PBEsol+D3 predicts that Cs2SnI6 in Fm-3m (remark: without LO-TO splitting) has a highest optical phonon frequency at Γ of 164 1/cm.

r²SCAN gives cubic SrZrO3 in Pm-3m (remark: without LO-TO splitting) a highest optical phonon frequency at Γ of 566 1/cm.

DFT-LDA gives trigonal ordered PbS₀.₅Se₀.₂₅Te₀.₂₅ in P3m1, No. 156 (remark: without LO-TO splitting) a highest optical phonon frequency at Γ of 229 1/cm.

GGA-PBE predicts that CaF2-type cobalt disilicide (-0.5% uniaxial strain along [111]) (remark: without LO-TO splitting) has a highest optical phonon frequency at Γ of 334 1/cm.

MACE-MPA-0 (machine-learned potential) predicts that trigonal ordered Si₀.₅Ge₀.₅ in P3m1, No. 156 (+2% biaxial strain in the (0001) plane) (remark: without LO-TO splitting) has a highest optical phonon frequency at Γ of 395 1/cm. In experiments on Si0.5Ge0.5 (diamond-type random alloy, Fd-3m), the highest zone-centre phonon is 490 cm⁻¹ (film, 300 K, Raman scattering).

GGA-PBE predicts that trigonal Rb₂PtC₂ in P3̄m1, No. 164 (remark: without LO-TO splitting) has a highest optical phonon frequency at Γ of 1777 1/cm. In the lab, it shows a highest zone-centre phonon of 1833 cm⁻¹ (powder, Raman).

rigid-ion Morse (force field) gives tetragonal barium titanium oxide in P4mm, No. 99 (remark: doubtful; without LO-TO splitting) a highest optical phonon frequency at Γ of 644 1/cm. Measurements on it find a highest zone-centre phonon of 515 cm⁻¹ (single crystal, Raman).

GGA-PBEsol gives Ga2NP in P3m1 (remark: without LO-TO splitting) a highest optical phonon frequency at Γ of 564 1/cm.

GGA-PBEsol gives hexagonal lanthanum(III) oxide in P3̄m1, No. 164 (+0.75% biaxial strain in the (10-10) plane) (remark: without LO-TO splitting) a highest optical phonon frequency at Γ of 437 1/cm. As measured, unstrained La2O3 (P-3m1) has a highest zone-centre phonon of 408 cm⁻¹ (single crystal, Raman spectroscopy).

spline MEAM (force field) predicts that R8 elemental silicon in R3̄, No. 148 (-0.5% biaxial strain in the (0001) plane) (remark: doubtful: this method may have relaxed the cell to another structure than the given one; without LO-TO splitting) has a highest optical phonon frequency at Γ of 588 1/cm. As measured, unstrained Si (Fd-3m) has a highest zone-centre phonon of 520 cm⁻¹ (Raman scattering).

TPSS gives B1 scandium(III) nitride (remark: without LO-TO splitting) a highest optical phonon frequency at Γ of 317 1/cm. In experiments on ScN (Fm-3m), the highest zone-centre phonon is 340.7 cm⁻¹ (film, spectroscopic ellipsometry).

EAM (force field) gives orthorhombic CoAl₇ in Cmmm, No. 65 (remark: without LO-TO splitting) a highest optical phonon frequency at Γ of 303 1/cm.

GGA-PBE gives orthorhombic ordered In₀.₅Al₀.₅P₀.₅Sb₀.₅ in Pmm2, No. 25 (remark: without LO-TO splitting) a highest optical phonon frequency at Γ of 349 1/cm.

GGA-PBEsol gives rutile HfO2 in P42/mnm (-3% uniaxial strain along [100], other dimensions held) (remark: without LO-TO splitting) a highest optical phonon frequency at Γ of 835 1/cm. As measured, unstrained HfO2 (P21/c) has a highest zone-centre phonon of 773 cm⁻¹ (Raman scattering).

GGA-PBEsol gives half-Heusler ScPdSb (remark: without LO-TO splitting) a highest optical phonon frequency at Γ of 219 1/cm.

PET-OMat-S (machine-learned potential) predicts that orthorhombic Ti₃MoSi₄ in Pmmm, No. 47 (-2.25% biaxial strain in the (010) plane) (remark: without LO-TO splitting) has a highest optical phonon frequency at Γ of 444 1/cm.

rigid-ion Morse (force field) gives cubic TiSiO₄ (titanium orthosilicate) in F4̄3m, No. 216 (at 5 GPa) (remark: without LO-TO splitting) a highest optical phonon frequency at Γ of 1128 1/cm.

GGA-PBEsol predicts that InAl2P3 in P3m1 (remark: without LO-TO splitting) has a highest optical phonon frequency at Γ of 437 1/cm.

PET-OMat-S (machine-learned potential) gives orthorhombic ordered Ta₀.₂₅Nb₀.₇₅N in Cmmm, No. 65 (remark: without LO-TO splitting) a highest optical phonon frequency at Γ of 513 1/cm.

DFT-LDA predicts that GaP (gallium monophosphide) (-2% uniaxial strain along [110]) (remark: without LO-TO splitting) has a highest optical phonon frequency at Γ of 376 1/cm. Measurements on unstrained GaP (F-43m) find a highest zone-centre phonon of 364.8 cm⁻¹ (far-infrared ellipsometry).

optB88-vdW predicts that 1T-NbSe2 in P-3m1 (remark: without LO-TO splitting) has a highest optical phonon frequency at Γ of 294 1/cm.

GGA-PBEsol predicts that Cd2SeTe in P3m1 (remark: without LO-TO splitting) has a highest optical phonon frequency at Γ of 176 1/cm.

PET-OMat-S (machine-learned potential) gives orthorhombic Cs₂Zn₃GeAs₄ in C222, No. 21 (remark: without LO-TO splitting) a highest optical phonon frequency at Γ of 236 1/cm.

GGA-PBE gives CaF2-type PtIn₂ (remark: without LO-TO splitting) a highest optical phonon frequency at Γ of 129 1/cm.